When MnGe (P63/mmc) is calculated with DFT (r2SCAN), the volume is 16 Å³ per atom. We ran r2SCAN+U on hexagonal MnIn<sub>2</sub>GaO<sub>6</sub> (#187) and found that its volume is 12 Å³ per atom. We ran DFT (r2SCAN) on Li2Zn3P2H2 (P42/nmc) and found that its volume is 16 Å³ per atom. When Li3NbO4 (C2/m) is calculated with DFT (r2SCAN), the volume is 9 Å³ per atom. When Li3NbO4 (I23) is measured, the volume is 9.36 Å³/atom (diffraction).